With DFT (r2SCAN), we obtain for In3O4I in P4/mmm a volume of 16.8 Å³/atom.
Calculations on Sc2GeS in R-3m, rhombohedral with DFT (r2SCAN) yield a volume of 19.5 Å³/atom.
Calculations on BaAg2SiSe3S in Cm, monoclinic with PET-OMat-S+D3(BJ) (machine-learned potential) yield a volume of 24.8 Å³/atom.
Calculations on ordered Rb2S0.5Se0.5 in P4/mmm, tetragonal with r2SCAN+D4 yield a volume of 40.8 Å³/atom.
Experiment gives NbSe2 (P-6m2) a volume of 21.56 Å³/atom (diffraction). With HSE06+D3(BJ), we obtain for NbSe2 in C2/m a volume of 19.9 Å³/atom.
Calculations on FePt2Ni in P4/mmm, tetragonal with DFT (r2SCAN) yield a volume of 13.5 Å³/atom.
With BLYP, we obtain for Rb2MnCl4Br2 in I4/mmm, tetragonal a volume of 30.6 Å³/atom.
Calculations on FeGeN2 in P63/mmc with OFR2 yield a volume of 10.1 Å³/atom.
With PET-OMat-S (machine-learned potential), we obtain for Rb3P in P6/mmm a volume of 55.8 Å³/atom.
Calculations on ordered AlTe0.75Se0.25At in P1, triclinic (external pressure of 1 GPa) with rVV10 yield a volume of 34.7 Å³/atom.
Calculations on LiTiRhGe in F-43m, cubic with DFT (r2SCAN) yield a volume of 13.6 Å³/atom.
With PET-OMat-S (machine-learned potential), we obtain for CrFeCoSi in F-43m, cubic a volume of 11.0 Å³/atom.
Experiment gives unstrained TiPdGe (P-62m) a volume of 15.52 Å³/atom (293 K, diffraction). Calculations on TiPdGe in F-43m, cubic ((110) biaxial strain, ε = -1.5%) with DFT (r2SCAN) yield a volume of 17.0 Å³/atom.
Calculations on chromium monocarbide in Cmcm, orthorhombic with SCAN+rVV10 yield a volume of 8.0 Å³/atom.
Calculations on TlIn3Br4 in Cmmm, orthorhombic with MACE-MPA-0 (machine-learned potential) yield a volume of 38.5 Å³/atom.
Calculations on Ga2AlBP4 in P3m1 (+1.5% biaxial strain in the (10-10) plane) with r2SCAN+rVV10+SOC yield a volume of 18.5 Å³/atom.
Calculations on TiCrNiAl in F-43m, cubic (uniaxial strain ε = +1.2% along [001]) with DFT-PBEsol yield a volume of 12.8 Å³/atom.
When LuVO4 (I41/amd) at ambient pressure is measured, the volume is 12.80 Å³/atom (298 K, diffraction). Calculations on zircon-type LuVO4 in I41/amd (at 6 GPa) with DFT-PBEsol yield a volume of 12.2 Å³/atom.
Calculations on Mg4SiGeO8 in P3m1 with PET-OMat-S+D3(BJ) (machine-learned potential) yield a volume of 10.8 Å³/atom.
With BEEF-vdW, we obtain for ordered LaGe0.5Si0.5 in Amm2, orthorhombic a volume of 26.5 Å³/atom.
Calculations on dihafnium silicide in I4/mcm, tetragonal with hybrid DFT (HSE06) yield a volume of 18.7 Å³/atom.
Calculations on Rb2PbZnF6 in Fm-3m, cubic with PBEsol+D3 yield a volume of 17.1 Å³/atom.
With DFT-PBEsol, we obtain for La2MnCoSi6 in Amm2, orthorhombic ((001) biaxial strain, ε = -1.5%) a volume of 16.4 Å³/atom.
Calculations on chalcopyrite CuBTe2 with DFT (LDA) yield a volume of 20.4 Å³/atom.
Calculations on Sr2PdPtH8 in C2/m, monoclinic with DFT-PBEsol yield a volume of 11.8 Å³/atom.
With MACE-MPA-0 (machine-learned potential), we obtain for CsHI2 in I4/mcm a volume of 44.2 Å³/atom.
With DFT (LDA), we obtain for CsMg2Cd2P3 in R-3m, rhombohedral a volume of 24.0 Å³/atom.
With optB88-vdW, we obtain for CdSnSiO5 in C2/c, monoclinic (external pressure of 16 GPa) a volume of 11.2 Å³/atom.
With DFT (r2SCAN), we obtain for delafossite PdCoO2 (uniaxial strain ε = +0.5% along [0001]) a volume of 10.3 Å³/atom.
With DFT-PBEsol, we obtain for Nb3CN2 in I4/mmm, tetragonal a volume of 10.7 Å³/atom.
Calculations on VPd2Cu in I4/mmm with hybrid DFT (HSE06) yield a volume of 14.2 Å³/atom.
With optPBE-vdW, we obtain for AgCuIn2SeSTe2 in P1, triclinic a volume of 29.4 Å³/atom.